Computed values

| crystal | symmetry | case | measured | theory | remark | result |
|---|---|---|---|---|---|---|
| Y2ScHf3Ir6 | No. 71 | - | - | PBEsol | - | formation energy -0.85 eV/atom |
| WMo4Ni | No. 156 | - | - | r2SCAN | - | density of states within about 0.2 eV of the Fermi level 0.937 states/eV per atom |
| AuInGeSe4 | I-4 | on the lattice of AgInGeSe4 | - | HSE06 | - | calculated smallest direct gap 1.391 eV; hole mass (harmonic mean over directions) 0.440 m_e |
| C2N4O4Te3 | No. 15 | uniaxial [010] strain of -1.2% | - | HSE06+D3 | - | calculated band gap 1.28 eV |
| Fe2Co2Pt4Ni5 | No. 8 | - | - | r2SCAN | - | density of states within about 0.4 eV of the Fermi level 0.763 states/eV per atom; spin polarisation near the Fermi level -61.63 %; largest spin moment on one atom 3.288 μB |
| Mg5HgO6 | No. 12 | - | - | r2SCAN | - | formation energy -2.48 eV/atom |
| Cu3GeS4 | No. 31 | - | - | MACE-MPA-0 (machine-learned potential) | - | lowest optical phonon at the zone centre (negative if imaginary) 59.10 cm⁻¹ |
| LiLuNiGe | No. 216 | - | - | PBEsol | - | lowest optical phonon at the zone centre (negative if imaginary) 163.2 cm⁻¹ |
| MoCo7 | No. 187 | - | - | PBEsol | - | elastic constant C13 149.7 GPa; elastic constant C33 498.9 GPa; elastic constant C44 115.2 GPa; largest spin moment on one atom 1.595 μB; Poisson's ratio (Hill average) 0.288; longitudinal speed of sound in a polycrystal 6.627 km/s |
| Bi2Si2O7 | No. 12 | - | - | G0W0+BSE | - | refractive index at 589 nm with excitons 2.066 |
| SrNiO3 | No. 186 | -0.75% (11-20) biaxial strain | - | r2SCAN | doubtful | hole mass (harmonic mean over directions) 4.053 m_e |
| Au9In3Bi2Sb | R3 | at 8 GPa | - | r2SCAN | doubtful | longest distance from In to its first shell of neighbours 3.405 Å |
| RhPtNiGa | No. 216 | +1.5% (110) biaxial strain | - | PBEsol | - | density of states within about 0.2 eV of the Fermi level 1.154 states/eV per atom; mean Fermi velocity 1.887 10⁵ m/s; spin polarisation near the Fermi level -64.70 %; largest spin moment on one atom 0.580 μB; magnetocrystalline anisotropy (positive for an easy axis) 0.013 meV/atom; magnetocrystalline anisotropy per volume (positive for an easy axis) 0.162 MJ/m³ |
| Cs2HfClBr5 | No. 107 | - | - | TASK | doubtful | hole mass (harmonic mean over directions) 1.765 m_e |
| WAlSe4 | No. 12 | - | - | r2SCAN | - | density 6.702 g/cm³; mean distance to the nearest neighbour 2.450 Å; lattice constant a 11.46 Å; lattice constant b 7.088 Å; lattice constant c 6.484 Å; β of the conventional cell 97.69 ° |
| Cd2Sn4Se5Te | No. 156 | - | - | WC | - | density of states within about 0.4 eV of the Fermi level 0.135 states/eV per atom |
| AuCu3-type LaSn3 | - | - | - | AM05 | doubtful | density of states within about 0.2 eV of the Fermi level 0.575 states/eV per atom |
| Co8Ru | No. 139 | - | - | PBEsol | - | shear modulus (Hill average) 117.7 GPa; Young's modulus (Hill average) 299.7 GPa; elastic constant C11 406.1 GPa; elastic constant C12 69.49 GPa; elastic constant C13 177.3 GPa; elastic constant C33 322.6 GPa |
| HfPd8 | No. 139 | - | - | r²SCAN+SOC | - | volume 15.3 Å³/atom |
| C2H6N10O2 | No. 2 | P = 4.5 GPa | - | GW (G₀W₀@HSE06) | - | calculated smallest direct gap 5.891 eV |
| CaHfPb2O6 | No. 216 | - | - | PBEsol | - | median energy of the optical transitions 6.008 eV |
| Sr4Sn3O10 | I4/mmm | - | - | PBEsol | - | formation energy -2.39 eV/atom |
| post-perovskite Fe2O3 | No. 63 | - | Fe2O3 (R-3c): volume 10.09 Å³/atom (diffraction) | PBEsol | doubtful | volume 8.6 Å³/atom |
| Ti2V4MoWC4 | No. 8 | - | - | HSE06 | - | volume 11.5 Å³/atom |
| TaIr2In | No. 123 | - | - | HSE06 | - | density of states within about 0.2 eV of the Fermi level 0.462 states/eV per atom; mean Fermi velocity 6.286 10⁵ m/s |
| Rb4ZrTiBi4 | I222 | - | - | PBEsol | - | lowest optical phonon at the zone centre (negative if imaginary) 27.23 cm⁻¹ |
| BaLaTi2O6 | No. 123 | - | - | BLYP | doubtful: it includes the strain energy of another functional's geometry | formation energy -3.50 eV/atom |
| VNiGa | P63/mmc | - | - | PBEsol | - | density of states within about 0.2 eV of the Fermi level 0.973 states/eV per atom; shear modulus (Hill average) 81.00 GPa; Young's modulus (Hill average) 212.6 GPa; elastic constant C11 338.9 GPa; elastic constant C12 146.0 GPa; elastic constant C13 112.1 GPa |
| In2GaSe2S | P3m1 | - | - | SevenNet-l3i5+D3(BJ) (machine-learned potential) | - | shear modulus (Hill average) 12.20 GPa; Young's modulus (Hill average) 32.43 GPa; elastic constant C11 68.91 GPa; elastic constant C12 34.37 GPa; elastic constant C13 13.14 GPa; elastic constant C33 42.48 GPa |
| LuFeNO | P4/mmm | spins up-up-down-down | - | rev-vdW-DF2 | - | density of states within about 0.4 eV of the Fermi level 0.626 states/eV per atom; largest spin moment on one atom 3.329 μB; energy relative to the parallel start -23.57 meV per Fe atom |
| BaAl2ZrO6 | No. 14 | -2.4% (001) biaxial strain | - | mBJ | - | calculated band gap 4.93 eV |
| MgCd2Zn3S6 | No. 156 | P3m1-type order, 29% pairs of dissimilar atoms | - | PET-MAD-S 1.6+D3(BJ) (machine-learned potential) | - | volume 21.6 Å³/atom |